When unstrained O7P2V (P21) is measured, the volume is 12.38 Å³/atom (diffraction). We ran PBE on O₇P₂V [P2₁] (under biaxial strain of -2.4% in the (100) plane) and found that its volume is 12.6 Å³/atom.
We ran PET-MAD-S 1.6 (machine-learned potential) on Hf2ZrSnSe8 [I-42m] and found that its volume is 24.3 Å³/atom.